DFT results

* (11-20) Cu₂Al surface in P-3m1, 8.2 Å film: PBEsol+D3(BJ) calculated VBM–CBM gap 0.0 eV
* Rh₆BSn₄ in P6₃/mmc: DFT-r2SCAN lattice parameter along the a axis 5.616 Å, unit-cell edge length c 13.74 Å; vs lab value: a = 5.6, c = 13.675 Å (diffraction)
* FeIr₃Ag₂Rh₁₀ in Pmm2, close pair: BEEF-vdW (remark: doubtful: it includes the strain energy of another functional's geometry) E_int of the pair (< 0 for attraction) -0.188 eV
* MgMo₄Ir₅ in P4/mmm: SevenNet-l3i5 (machine-learned potential) volume 15 Å³ per atom
* K2AlF6 in P-3m1, (11-20) surface, 11.2 Å film: DFT-PBEsol (remark: doubtful: a missing or small moment may come from starting with too little spin, or none) average DOS within approximately ±0.2 eV of the Fermi level 1.388 states/eV per atom
* zero-dimensional perovskite Cs₄PbBr₆ in R-3c, Bi_Pb center, 1 in 4: r²SCAN+rVV10 calculated largest gap near EF 2.832 eV, calculated energy separation between the highest filled and lowest empty states 0.000 eV; vs lab value: undoped Cs4PbBr6 (R-3c): optical gap = 3.94 eV (single crystal, 295 K, optical absorption)
* Fe₅CoPtNi₅ in Cm: DFT-r2SCAN total magnetic moment per atom 1.7 μB/atom
* Mg₃V₂O₈ in R-3m, H_O center (3-fold site), 1 in 32: DFT (LDA) (remark: doubtful: it includes the strain energy of another functional's geometry) ΔE_sub 4.9 eV
* MAX-phase Ti₂GaC, Mo_Ti center, 1 in 16: DFT-PBEsol ΔE_sub 0.6 eV
* Sn₃Pt₂S₁₀ in C2/m, freestanding sheet, 1 layer: rVV10 IP 6.5 eV
* Na₂H₂Cl₃F in Pm: DFT-PBEsol (remark: doubtful) hole conductivity effective mass (directional harmonic mean) 2.465 m0
* LaIrIn₄ in Pmma: DFT-PBEsol average DOS within approximately ±0.4 eV of the Fermi level 0.411 states/eV per atom, VRH shear modulus G 40.71 GPa, Hill-averaged Young's modulus 105.7 GPa, VRH Poisson's ratio 0.297, speed of sound (longitudinal, polycrystalline) 3.852 km/s, polycrystalline transverse sound velocity 2.068 km/s